Cs5HF4 (space group C2/m) by SevenNet-l3i5 (machine-learned potential) => atomic volume 29.6 Å3/atom
ZrSnSSe3 (space group P3m1), at 0.5 GPa by RS-DDH => theoretical band gap 1.25 eV
TaTi2N3 (space group R32) by HSE06 => theoretical band gap 0.00 eV
Au2CrO2 (space group P-3m1), under biaxial strain of +1% in the (0001) plane, other dimensions fixed by PBEsol => theoretical band gap 0.00 eV
Hf2ZrN (space group Cmmm) by HISS => atomic volume 17.7 Å3/atom
Ba3SiO (space group Imma) by r2SCANh => theoretical band gap 0.55 eV; vs experiment: Ba3SiO (orthorhombic inverse perovskite, Pnma): band gap = 0.62 eV (ceramic, 300 K, diffuse reflectance)
CaRhAl (space group P-62m) by r2SCAN => mass density 4.963 g/cm³, average nearest-neighbor distance ⟨d_NN⟩ 2.700 Å, lattice parameter along the a axis 6.719 Å, cell parameter along the c axis 4.363 Å, average Rh-site bond length (9 nearest neighbors) 2.816 Å
GaAlP2 (space group Pmm2) by r2SCAN => atomic volume 20.4 Å3/atom
KPbIrH6 (space group P3m1) by PET-OMAD-S (machine-learned potential) (remark: without LO-TO splitting) => highest phonon wavenumber at q = 0 (without LO–TO splitting) 2013 cm⁻¹
Fr2NaInF6 (space group Fm-3m) by r2SCAN+D4+SOC => harmonic average of the effective mass of holes over crystal directions 1.343 mₑ
SnGe (space group R-3m), +2% biaxial strain in the (0001) plane by GAM => electronic DOS in a window of about ±0.2 eV centered on the Fermi energy 0.207 states/eV per atom, mean magnitude of the group velocity on the Fermi surface 4.451 10⁵ m/s, strain energy per atom 5.435 meV/atom, average in-plane stress (σ_xx + σ_yy)/2 (tensile > 0) 1.405 GPa
InS (space group R3m), (0001) plane strained biaxially by -3.6% by PET-MAD-S 1.6+D3(BJ) (machine-learned potential) => strain energy per atom 25.68 meV/atom, average in-plane stress (σ_xx + σ_yy)/2 (tensile > 0) -4.608 GPa